Computed values

1. YPdAs (Pnma): PET-OMat-S (machine-learned potential) bulk modulus B0 103 GPa
2. V3Cu2 (I4/mmm), at 4 GPa: MACE-MPA-0 (machine-learned potential) atomic volume 12.5 Å³ per atom
3. SnPb3S8 (R-3): rev-vdW-DF2 calculated bandgap 0.40 eV
4. La3Mg2Ga (P-3m1): LDA electronic density of states near the Fermi level (within about 0.2 eV) 0.929 states/eV per atom
5. Al6SbAsTe4 (C2/m): HSE06 enthalpy of formation -0.25 eV per atom
6. ScGe2SbTe5 (Cm): optB88-vdW (remark: without LO-TO splitting) highest optical phonon frequency at Γ 196 cm-1
7. SrPdAs (P6_3/mmc): r2SCAN electronic density of states near the Fermi level (within about 0.2 eV) 0.646 states/eV per atom, Drude plasma energy ħω_p averaged over directions 4.670 eV, Drude ħω_p (ab-plane component) 5.663 eV, ħω_p,c 1.136 eV, bulk resistivity × MFP, directional mean 16.28 10⁻¹⁶ Ω m², product of resistivity and electron mean free path in the ab plane 11.69 10⁻¹⁶ Ω m²
8. Sc2ZrN3 (Immm), uniaxially strained by -0.5% along [010]: LDA atomic volume 11.0 Å³ per atom
9. WAl (P-6m2): SG4 atomic volume 15.3 Å³ per atom
10. Ag2Al (Cmcm): SevenNet-l3i5 (machine-learned potential) atomic volume 17.1 Å³ per atom
11. trirutile-type magnesium tantalate, under biaxial strain of +3% in the (001) plane: r2SCAN (remark: without LO-TO splitting) highest optical phonon frequency at Γ 848 cm-1
12. Al4AsTe3 (I4/mmm): PBEsol electronic density of states near the Fermi level (within about 0.2 eV) 0.309 states/eV per atom, isotropic shear modulus μ (Hill approximation) 32.05 GPa, Young's modulus (Voigt–Reuss–Hill average) 82.78 GPa, elastic stiffness coefficient c11 136.2 GPa, elastic stiffness coefficient c12 30.22 GPa, elastic stiffness coefficient c13 37.50 GPa
13. cadmium selenide (P3_121): PBEsol calculated minimum direct band gap 0.493 eV; vs experiment: CdSe (P63mc): band gap 1.7 eV (bulk)
14. RhIr2 (I4/mmm): LDA product of resistivity and electron mean free path in the ab plane 3.810 10⁻¹⁶ Ω m², ρ0λ along c 4.515 10⁻¹⁶ Ω m²
15. silver (Fm-3m), under biaxial strain of -0.75% in the (110) plane: EAM (force field) atomic volume 17.0 Å³ per atom; vs experiment: unstrained Ag (Fm-3m): volume 17.05 Å³/atom (293 K, diffraction)
16. CGe3Si6 (Imm2): GFN1-xTB (tight binding) atomic volume 20.5 Å³ per atom
17. TiW2Sb (P4_2/mmc): PBEsol electronic density of states near the Fermi level (within about 0.2 eV) 0.512 states/eV per atom, isotropic shear modulus μ (Hill approximation) 108.8 GPa, Young's modulus (Voigt–Reuss–Hill average) 280.6 GPa, elastic stiffness coefficient c11 442.5 GPa, elastic stiffness coefficient c12 104.8 GPa, elastic stiffness coefficient c13 132.9 GPa
18. RbK3Se2 (P-4m2): r2SCAN ρ 2.541 g/cm^3, mean nearest-neighbor separation 3.360 angstrom, lattice constant a 5.504 angstrom, c lattice constant 7.782 angstrom, average Se-site bond length (8 nearest neighbors) 3.370 angstrom
19. Zn2Ge2P3Sb (C2): PET-OMAD-S (machine-learned potential) (remark: without LO-TO splitting) highest optical phonon frequency at Γ 365 cm-1
20. TiRhCu (C2/c): PBEsol lowest Γ-point phonon frequency excluding acoustic modes (imaginary reported as negative) 67.21 cm-1
21. rhombohedral barium titanate: HSE06 calculated bandgap 3.97 eV; vs experiment: BaTiO3 (phase not stated): band gap 3.41 eV (polycrystal, thermal gap extrapolated to 0 K from high-temperature redox enthalpies, high-temperature equilibrium conductivity)
22. Li2RaPbSe4 (I-42m): HISS average electron effective mass 0.42 mₑ
23. VNb6In (Pm-3): PBEsol electrical resistivity at 300 K 69.7 μΩ·cm
24. Ta4CuNi2 (Cmmm): HSE06 lowest Γ-point phonon frequency excluding acoustic modes (imaginary reported as negative) 88.21 cm-1
25. AlPbO3 (P-31m), uniaxially strained by -0.5% along [11-20]: r2SCAN atomic volume 14.9 Å³ per atom
26. Mg3ZnO4 (P3m1), uniaxially strained by -2% along [0001]: PBEsol on HSE06 bands with spin–orbit coupling μn (directional avg., T = 300 K) 177.3 cm2/V·s, μe along the stress axis at 300 K 124.4 cm2/V·s, mean transverse electron mobility (⊥ to the loading axis, 300 K) 203.7 cm2/V·s
27. InAl3P2Sb2 (Cm), under biaxial strain of +1% in the (001) plane: GW (G0W0@r²SCAN) calculated minimum direct band gap 1.887 eV
28. BeZn3SeTeS2 (Pmm2): r²SCAN+D3(BJ) εs 9.2
29. MnPb4 (Im-3m): PBEsol enthalpy of formation 0.29 eV per atom
30. YAuP (P-6m2): HISS elastic stiffness coefficient c13 65.19 GPa, elastic stiffness coefficient c33 146.4 GPa, elastic stiffness coefficient c44 60.35 GPa, Poisson's ratio (Voigt–Reuss–Hill average) 0.306, longitudinal wave velocity of the polycrystalline aggregate 4.554 km/s, polycrystalline transverse sound velocity 2.406 km/s
31. CaRhAg (Imma): HSE06 calculated bandgap 0.00 eV
32. Ca2PtO4 (Cmmm): SevenNet-l3i5 (machine-learned potential) (remark: without LO-TO splitting) highest optical phonon frequency at Γ 492 cm-1